At the DFT-r2SCAN level, ramsdellite titanium dioxide (biaxially strained by -1.2% in the (100) plane) shows a static dielectric constant of 47.0. In the lab, unstrained TiO2 (tetragonal) shows a static permittivity of 100 (at 1 MHz). At the LAK level, Hf2Zr2CN3 [Pmm2] (on the lattice of Hf2Ti2CN3) shows a mean density of states in a window of roughly ±0.2 eV centred on EF of 0.263 states/eV per atom. At the B3PW91 level, rhombohedral manganese hexafluorotitanate (MnTiF6) [R-3, No. 148] shows a largest single-site spin moment (m_max) of 4.646 μB. At the DFT-r2SCAN level, Sr2HgO2Cl2 [C2/m] shows an E_form of -2.31 eV per atom. At the PET-MAD-S 1.6 (machine-learned potential) level, tetragonal KAcSnPbSe4 [I-4m2, No. 119] shows a mean atomic volume of 30.8 Å³ per atom. At the PBEsol+DMFT level, tetragonal WRu3Cu2 [P4/mmm, No. 123] shows a computed band gap of 0.00 eV. According to DFT-PBEsol, Cr4Ga [I4/m] has a mean density of states in a window of roughly ±0.2 eV centred on EF of 0.702 states/eV per atom, a Hill shear modulus of 124.5 GPa, a Young's modulus (Voigt–Reuss–Hill average) of 319.2 GPa, an elastic modulus C11 of 406.5 GPa, an elastic modulus C12 of 149.1 GPa and an elastic modulus C13 of 167.3 GPa. At the DFT-PBEsol level, Ta6C5 [C2/m] (-1% biaxial strain in the (001) plane) shows a mean density of states in a window of roughly ±0.4 eV centred on EF of 0.314 states/eV per atom, an E(ε) − E(0) of 3.949 meV/atom and a mean in-plane stress σ∥ (positive = tensile) of -5.526 GPa. At the DFT-PBEsol level, rhombohedral Zn2Ga3InO8 [R-3m, No. 166] shows a Hill shear modulus of 75.14 GPa, a Young's modulus (Voigt–Reuss–Hill average) of 196.9 GPa, an elastic modulus C11 of 281.7 GPa, an elastic modulus C12 of 120.2 GPa and an elastic modulus C13 of 108.7 GPa. At the N12 level, Cs2LiCdF6 [I4/mmm] shows a mean atomic volume of 16.3 Å³ per atom. At the DFT-r2SCAN level, CdZn3Se3Te [P3m1] shows a directional harmonic mean hole mass ⟨1/mh*⟩⁻¹ of 0.279 mₑ. According to MACE-MPA-0 (machine-learned potential), tetragonal V5Mo3 [P4/mmm, No. 123] (remark: without LO-TO splitting) has a highest Γ-point phonon frequency of 296 cm⁻¹. According to DFT-r2SCAN, half-Heusler TiPtGe [F-43m] (+1.5% uniaxial strain along [110]) has a density of 9.907 g/cm3, a mean nearest-neighbor separation of 2.572 angstrom, a shortest Ge nearest-neighbour distance of 2.573 angstrom, a longest Ge bond length in the first coordination shell of 2.588 angstrom and a mean transverse strain ε_trans of -0.452 %. At the SCAN level, CoGe2 [Fm-3m] (on the lattice of CoSi2) shows a mean density of states in a window of roughly ±0.2 eV centred on EF of 0.361 states/eV per atom, a ⟨vF⟩ of 7.648 10⁵ m/s and a largest single-site spin moment (m_max) of 0.000 μB. At the DFT-PBEsol level, rhombohedral Ba2BiNbO6 [R-3, No. 148] (biaxially strained by +2% in the (0001) plane) shows an E(ε) − E(0) of 8.820 meV/atom and a mean in-plane stress σ∥ (positive = tensile) of 4.505 GPa. According to DFT-r2SCAN, cubic Mn2CoGe [F-43m, No. 216] (-1.5% [001] uniaxial strain) has a magnetic moment per atom of 2.23 μB/atom. Measurements on unstrained Mn2CoGe (F-43m) find a saturation moment per atom of 0.7475 μB (polycrystal, 5 K, SQUID). According to HSE06+BSE, wolframite-type indium niobate (pressure: 8 GPa) has a binding energy of the lowest Q = 0 exciton of 0.538 eV, a first bright exciton energy EX of 4.622 eV and a refractive index at λ = 589 nm from the Bethe–Salpeter equation of 2.295. According to r2SCAN+D3(BJ), tetragonal Ba4Sr2ZrO8 [I4/mmm, No. 139] has an electron effective mass of 0.62 mₑ. According to DFT-r2SCAN, Si [C2/m] (+3% biaxial strain in the (001) plane) has a computed Eg (direct) of 0.327 eV. As measured, unstrained Si (Fd-3m) has a smallest direct gap of 3.4 eV (300 K). At the DFT-HSE06 level, tetragonal La2Mn2O3Se2 [I4/mmm, No. 139] (remark: without LO-TO splitting) shows a highest Γ-point phonon frequency of 464 cm⁻¹. According to DFT-PBEsol, tetragonal AgCd2AlS4 [I-42m, No. 121] (lattice fixed to that of AgHg2AlS4) has a computed band gap of 1.25 eV. At the optB88-vdW level, LaRh2PtB [P4/mmm] shows a mean density of states in a window of roughly ±0.4 eV centred on EF of 0.252 states/eV per atom. According to DFT-PBEsol, orthorhombic LaMnSi3 [Fmm2, No. 42] (remark: doubtful: it relaxed to a cell whose proportions differ from the given one's by over 8%) has a mean atomic volume of 17.0 Å³ per atom. According to PET-OMAD-S (machine-learned potential), trigonal SnGeSi4 [P3m1, No. 156] has a mean atomic volume of 22.6 Å³ per atom.